With r2SCAN, we obtain for Ta₂GeB₃ [Cmcm, no. 63] a compression modulus of 228 GPa. Calculations on Ba2Sr2O(O2)3 [Pmma] with G₀W₀@r2SCAN yield a calculated direct–fundamental quasiparticle gap difference (G₀W₀, electron–hole interaction neglected) of 0.00 eV. Calculations on Cu₂HfI₆ [Pc, no. 7] with r2SCAN+rVV10 yield a magnetization M of 0.00 μB per atom. With HSE06, we obtain for Ba₆Al₂Te₃O₁₈ [Immm, no. 71] a calculated band gap of 3.26 eV. Calculations on NaHgVO₄ [Imma, no. 74] (compare: mixture) with LDA yield a volume V calculated within the local density approximation (LDA) of 12.64 Å³ per atom and an E_form calculated within the LDA of -1.919 eV per atom. With r2SCAN, we obtain for Mo₃Au₂N₂ [P3̄m1, no. 164] a mass density of 13.02 g/cc, a decomposition energy (negative if stable) of 101 meV per atom, an E_coh of 4.97 eV per atom and a DOS at E_F of 0.51 per eV per atom. Calculations on Na4LiCu5O6F2 [P21/m] with r2SCAN yield a highest Γ-point phonon frequency without LO–TO splitting of 614 cm-1. Calculations on LiSm₄Ni [F4̄3m, no. 216] with r2SCAN yield a compression modulus of 41 GPa. With r2SCAN, we obtain for the V₅Si₁₄(001) surface [C2, no. 5] a WF of 4.73 eV. With HSEsol, we obtain for CuAl₃₁Sn₁₆Te₁₆ [P2, no. 3] a volume of 29.3 Å³ per atom. Calculations on PrPaO₄ [I4₁/amd, no. 141] (ion: H, by: interstitial, directions: 3) with r2SCAN (on a learned potential's structures, which DFT didn't relax again where its forces were small, with any size correction from that potential's own relaxations) yield an activation barrier for interstitial hydrogen migration in three dimensions of 0.11 eV. With r2SCAN, we obtain for CsNb₇W₂Si₁₈N₃₆ [P6̄m2, no. 187] a modulus of rigidity (G) of 42 GPa and a tensile modulus of 104 GPa. Calculations on the Cu₆HfWTe₄Se₄(100) surface [F4̄3m, no. 216] with r2SCAN (remark: may be polar) yield a surface energy of 0.52 J/m2. Calculations on O vacancy in LiInO2 [I41/amd] with the study of a defect (r2SCAN, against HSE06's band edges) yield an E_f(V_O) at E_F = E_VBM + E_g/2 in the O-poor limit of -0.47 eV. With HSE06, we obtain for WMoS₄ [Pnma, no. 62] a calculated band gap of 1.64 eV. Experiment gives WMoS4 (alloy, P63/mmc) a band gap of 1.4 eV (photoluminescence at ambient conditions). With HSEsol, we obtain for NiAs-type MgS a ΔE_f of -1.60 eV per atom. As measured, MgS (Fm-3m) has a formation enthalpy of -346 kJ/mol (298.15 K).